crystal & space group & system & theory & remark & effective mass of electrons [mₑ] & observed \\
\hline
F4K2O2Te & No. 87 & keeping the Rb2TeO2F4 lattice & PBEsol & - & 0.93 & - \\
Mg2HgZnSe4 & R3m & - & PBEsol & - & 0.08 & - \\
Br5Cs2In & No. 123 & keeping the Cs2InCl5 lattice & HSE06 & - & 0.44 & - \\
CaCd4O8Sr3 & No. 6 & keeping the Sr3CaZn4O8 lattice & PBEsol & - & 0.29 & - \\
Br3I3K2S & No. 42 & (001) plane strained biaxially by +2.4%, remaining dimensions unchanged & PBEsol & - & 0.25 & - \\
C4H4I2 & No. 2 & - & r2SCAN+D3(BJ) & - & 1.54 & - \\
scandium thiophosphate & No. 2 & - & GLLB-SC & - & 0.95 & - \\
Pb5SSe3Te & No. 107 & - & LAK & - & 0.37 & - \\
C2H12Ga2N2 & No. 14 & under 2 GPa & r2SCAN+D3(BJ) & doubtful & 1.44 & - \\
C6H4Te4 & P21/c & - & r2SCAN+D3(BJ) & - & 0.88 & - \\
F4KLa & No. 123 & - & HSE06 & - & 0.64 & - \\
Ba4GeBr10 & I4/m & - & r2SCAN & - & 1.56 & - \\
BrF2Rb & No. 166 & - & vdW-DF-cx & - & 1.23 & - \\
MgCdSn2O6 & R3 & - & HSE06 & - & 0.27 & - \\
ST12 germanium & - & +1% (001) biaxial strain & r2SCAN & - & 0.09 & unstrained Ge (Fd-3m): electron mass = 0.12 mₑ (a conductivity mass) \\
B1 zinc(II) oxide & - & uniaxial strain ε = -1.5% along [111] & TASK & - & 0.25 & unstrained ZnO (wurtzite, P63mc): electron mass = 0.28 m_e (isotropic) \\
ferroelectric orthorhombic zirconium oxide & - & +1.5% (010) biaxial strain & revTPSS & doubtful & 1.30 & - \\
AlGeHSr & No. 156 & +2% (10-10) biaxial strain & PBEsol & - & 0.21 & - \\
GeHfMg2O6 & No. 146 & uniaxial strain ε = +1.2% along [0001] & HSE06 & - & 0.46 & - \\
KBaP & F-43m & +1.2% biaxial strain in the (110) plane & HSE06 & - & 0.26 & - \\
IPbSbSe2 & No. 12 & under 4.5 GPa & PBEsol & - & 0.20 & - \\
Ag2CuO4P & No. 1 & uniaxial strain ε = -1.6% along [001] & r2SCAN & - & 0.94 & - \\
Ga5Al3Te3Se5 & P3m1 & +1.2% shear strain between [11-20] and [1-100] & rev-vdW-DF2 & - & 0.12 & - \\
STe2Zn3 & No. 21 & - & PBEsol & - & 0.07 & - \\
AgAsCsRb & No. 11 & - & r2SCAN & doubtful & 0.37 & - \\
C6H18I2N2Pd & No. 12 & - & r2SCAN+rVV10 & - & 0.57 & - \\
SrSn3Ti4O12 & Amm2 & -0.5% uniaxial strain along [010] & PBEsol & doubtful & 1.14 & - \\
Cd2Hg2STe3 & No. 156 & - & HSE06 & doubtful: the gap is so narrow that the bands may be inverted & 0.04 & - \\
BaCaO6Ti2 & No. 99 & - & PBEsol & doubtful & 0.60 & - \\
C5H4O3 & P21/c & - & r2SCAN+D4 & doubtful & 3.09 & - \\
SnPt2S3Se3 & P3m1 & - & r2SCAN+D3(BJ)-ATM & - & 0.49 & - \\
GeHf2O8Si & No. 51 & - & r2SCAN & - & 0.46 & - \\